First-principles data

crystal; symmetry; system; experiment; method; remark; result
GeBi4Te7; P-3m1; -; band gap 0.21 eV (electrical resistivity); HSE06@PBE; -; calculated bandgap 0.7 eV
ordered Cd0.5Zn0.5WO4; P2, monoclinic; under biaxial strain of -3% in the (010) plane; -; HSE06@PBE; -; calculated bandgap 4.6 eV
SnF2 (stannous fluoride); Fm-3m, cubic; -; -; WC; doubtful: it includes the strain energy of another functional's geometry; energy per atom referenced to the P41212 structure 62.55 meV/atom
In3Cu5O4; Cm; -; -; PBE; -; calculated bandgap 0.0 eV
Mg2CdZn2O5; R3m; -1.5% uniaxial strain along [0001]; -; PET-OMAD-S (machine-learned potential); -; "E(ε) − E(0) 1.468 meV/atom; uniaxial stress σ (positive in tension) -2.404 GPa"
As1 Ga2 Sb1 Se3 Te3; -; freestanding sheet; -; LDA; doubtful; VBM depth below vacuum 5.4 eV
ordered Ba0.5Sr0.5TaO3; Amm2, orthorhombic; -; -; LAK; doubtful; DOS at EF 0.254 states/eV per atom
Nb (niobium); -; pressure: 10 GPa; Nb (Im-3m) at ambient pressure: volume 18.07 Å³/atom (diffraction); GFN1-xTB (tight binding); -; volume 18 Å³/atom
Ta2NbN3; Ima2; -; -; MACE-MPA-0 (machine-learned potential); -; E_f -1.0 eV per atom
Al5 In1 N6; P-3m1, trigonal; under +5.4% shear between [1-100] and [0001]; -; PBE+D4; -; "E(ε) − E(0) 13.48 meV/atom; τ 8.897 GPa"
Heusler MnCo2Sb; Fm-3m; -; -; PBE; doubtful; "electronic density of states near the Fermi level (within about 0.2 eV) 0.339 states/eV per atom; spin polarization around the Fermi energy 37.43 %"
MnTe; P63/mmc; at 16 GPa; -; PBE; doubtful: a missing or small moment may come from starting with too little spin, or none; "DOS at EF 0.818 states/eV per atom; average Fermi velocity 3.566 10⁵ m/s"
Li1 Na1 Nb1 S6 Sb1; R3, rhombohedral; -; -; MACE-MPA-0 (machine-learned potential); -; bulk modulus K 26 GPa
Bi2 Sr2 Zn1; Ibam, orthorhombic; uniaxial [001] strain of +2.4%, laterally clamped; -; r2SCAN; -; "E(ε) − E(0) 3.296 meV/atom; uniaxial stress σ (positive in tension) 1.343 GPa"
ordered Sn0.25Si0.625Ge0.125; P3m1, trigonal; ε_[11-20] = -0.5%, uniaxial; -; r2SCAN; -; "lattice parameter along the a axis 4.056 angstrom; c lattice constant 13.39 angstrom; calculated density 3.933 g/cm3; average nearest-neighbor distance 2.448 angstrom; smallest first-neighbour distance of silicon 2.382 angstrom; first-shell Si bond distance (max.) 2.599 angstrom"
Cu3 Ni2; C2/m, monoclinic; under biaxial strain of +1.5% in the (100) plane; -; PET-MAD-S 1.6 (machine-learned potential); -; volume 11 Å³/atom
Co5 Pd1; Cm, monoclinic; ferromagnetically ordered; -; r2SCAN; -; net magnetization 1.6 μB per atom
TiO2 (titanium dioxide); Pca21, orthorhombic; at the lattice parameters of HfO2; "unstrained TiO2 (P42/mnm): electronic permittivity 6.34 (average over crystal directions); unstrained TiO2 (anatase, I41/amd): refractive index 2.52 (powder, pigment)"; PBEsol; -; "lowest zone-centre optic mode frequency (negative when imaginary) -34.36 cm-1; average high-frequency dielectric constant 7.855; orientationally averaged refractive index in the long-wavelength limit 2.803"
As3 La1 O8; Cm, monoclinic; -; -; PBEsol; -; volume 13 Å³/atom
beta-gallium oxide; -; under biaxial strain of +3% in the (001) plane; -; GFN1-xTB (tight binding); -; "E(ε) − E(0) 15.14 meV/atom; mean in-plane normal stress in the tension-positive convention 6.948 GPa"
Au1 Cu1 F2 O4; -; freestanding sheet; -; LDA+U; -; VBM depth below vacuum 7.4 eV
ordered Na1.5Li0.5VO3; C2/c, monoclinic; -; -; PBE+U; -; E_f -2.3 eV per atom
MnFe3Pt2Pd2; Pmmm; -1.2% uniaxial strain along [100]; -; MACE-MPA-0 (machine-learned potential); -; volume 14 Å³/atom
KBiSn2O6; P4/mmm; -; -; PBE; doubtful: it includes the strain energy of another functional's geometry; E_f -1.4 eV per atom
ordered Ge0.625Si0.375; P3m1, trigonal; under biaxial strain of +1% in the (0001) plane; -; GFN1-xTB (tight binding); -; volume 24 Å³/atom
ordered W0.5Mo0.5Se0.25S1.75; Cm, monoclinic; under biaxial strain of +2% in the (100) plane; -; r2SCAN+rVV10; -; calculated minimum vertical band gap 1.177 eV
ordered NaTa0.5Nb0.5O3; R3, rhombohedral; +3% biaxial (0001) strain at constant perpendicular cell length; -; HSE06@PBE; -; calculated bandgap 4.5 eV
KLaCr2O6; P4/mmm; at 4 GPa; -; PBEsol; -; "electronic density of states near the Fermi level (within about 0.2 eV) 0.515 states/eV per atom; spin polarization around the Fermi energy 98.14 %; max. atomic spin moment ms 1.891 μB"
As1 Cl1 V1; P3m1, trigonal; -; -; PBE+D3(BJ); -; "calculated density 5.141 g/cm3; average nearest-neighbor distance 2.420 angstrom; lattice parameter along the a axis 3.182 angstrom; c lattice constant 17.83 angstrom; average distance from the Cl site to its 3 nearest neighbors 2.388 angstrom"
C2 Nb1 V1; P-6m2, hexagonal; under biaxial strain of -3% in the (0001) plane; -; PET-OMat-S (machine-learned potential); -; lowest zone-centre optic mode frequency (negative when imaginary) 187.3 cm-1
HgZnTe2; P3m1; on the lattice of CdZnTe2; -; PBEsol; -; lowest zone-centre optic mode frequency (negative when imaginary) 24.09 cm-1
O8 Si3 Ti1; P-4m2, tetragonal; ε_[001] = +2%, uniaxial; -; r2SCAN; -; volume 19 Å³/atom